Calculated properties

Task: estimate the PBE result for I₂K₅N (No. 123) (remark: doubtful).
Answer: average DOS within approximately ±0.2 eV of the Fermi level 0.148 states/eV per atom

Task: estimate the PBEsol result for gallium phosphide (No. 166) (+3.6% (0001) biaxial strain).
Answer: lattice parameter a 3.966 angstrom, lattice parameter c 18.86 angstrom, volumetric mass density 3.904 g/cc, average nearest-neighbour interatomic distance 2.321 angstrom, shortest P–neighbor distance in the first coordination shell 2.213 angstrom and longest P bond length in the first coordination shell 2.429 angstrom
Experiment gives unstrained GaP (cubic -43m, F-43m) a density of 4130 kg/m³.

Task: estimate the PBE result for CuCd2GaS4 (I-42m) (-2.4% biaxial strain in the (100) plane).
Answer: theoretical band gap 0.57 eV

Q: What does PBE give for Co₇P₅Sb₂ (No. 36)?
A: The largest local magnetic moment (spin contribution) is 0.000 μ_B.

Q: What does PBE give for cerussite (lead carbonate) (No. 62) (+2% (001) biaxial strain)?
A: The electron effective mass m* is 0.71 mₑ.

Q: What does PBE give for AlCo₂Fe (No. 63)?
A: The net spin moment is 1.24 μ_B/atom.
Experimentally, AlCo2Fe (Fm-3m) has a saturation moment per atom of 1.175 μB (polycrystal, 10 K, M-H loop).

Task: estimate the PBEsol result for Ti2IrNiSi2 (Pmn21) (+3% biaxial strain in the (100) plane).
Answer: average DOS within approximately ±0.4 eV of the Fermi level 0.665 states/eV per atom, energy difference ΔE with respect to the unstrained lattice 20.63 meV atom⁻¹ and mean biaxial stress (tension positive) 7.627 GPa

Q: What does r2SCAN give for BaCaO₆Ta₂ (No. 121) (in the SrCaTa₂O₆ lattice)?
A: The theoretical band gap is 0.00 eV.

Task: estimate the revTPSS result for MoS₈TaV₂ (No. 187) (+2.25% (0001) biaxial strain).
Answer: average DOS within approximately ±0.4 eV of the Fermi level 0.386 states/eV per atom, spin polarization around the Fermi energy -22.76 % and largest local magnetic moment (spin contribution) 0.856 μ_B

Task: estimate the PBEsol result for Nb4CN3 (C2/m) (P-3m1 order).
Answer: average DOS within approximately ±0.4 eV of the Fermi level 0.310 states/eV per atom

Task: estimate the PBE result for Be₂PtRu (No. 123) (pressurized to 8 GPa).
Answer: theoretical band gap 0.00 eV

Q: What does PBE give for ordered Cd₀.₇₅Zn₀.₂₅S (No. 6)?
A: The theoretical min. direct gap is 1.242 eV.

Q: What does PW91 give for Mg2Si (Fm-3m) (on the lattice of Mg2Ge)?
A: The theoretical band gap is 0.33 eV.
As measured, unstrained Mg2Si (antifluorite, Fm-3m) has a band gap of 0.78 eV (indirect, extrapolated to 0 K, electrical measurements).

Q: What does WC give for a free-standing 2D crystal of ordered WSe₁.₅S₀.₅?
A: The conduction band minimum below the vacuum level is 3.78 eV.

Q: What does PBEsol give for AgBr₂Rb (No. 164)?
A: The electron effective mass m* is 0.28 mₑ.

Q: What does PBE give for LuMn₆Pb₆ (No. 191)?
A: The net spin moment is 1.45 μ_B/atom.

Task: estimate the PBE result for Al4MgZnO8 (F-43m) (+1% biaxial strain in the (111) plane).
Answer: electron effective mass m* 0.35 mₑ

Q: What does r2SCAN+rVV10 give for Ca₂NbO₆Sc (No. 123) (remark: doubtful)?
A: The directionally averaged hole effective mass (harmonic mean) is 1.380 mₑ.

Q: What does PBE give for Nb₃P₄V (No. 25)?
A: The mean atomic volume is 15.4 Å³ per atom.

Task: estimate the PBEsol result for spinel Ni₂O₄Zn (alternating spin-up and spin-down (001) planes).
Answer: average DOS within approximately ±0.4 eV of the Fermi level 0.599 states/eV per atom, largest local magnetic moment (spin contribution) 0.708 μ_B and total energy relative to the FM-initialised calculation 24.77 meV per Ni atom

Task: estimate the LDA result for Nb₃Se₂Te₆W (No. 156) (remark: doubtful).
Answer: average DOS within approximately ±0.4 eV of the Fermi level 0.660 states/eV per atom

Task: estimate the LDA result for HfTi2SiO8 (Pm) (+3% uniaxial strain along [010], other dimensions held).
Answer: energy difference ΔE with respect to the unstrained lattice 13.31 meV atom⁻¹ and uniaxial stress σ (positive in tension) 13.78 GPa

Task: estimate the PBEsol result for HfPbPd (No. 63) (pressurized to 10 GPa).
Answer: theoretical band gap 0.00 eV

Q: What does PBEsol give for Mg₂O₃Zn (No. 164) (remark: without LO-TO splitting)?
A: The ω_max(Γ) is 615 cm⁻¹.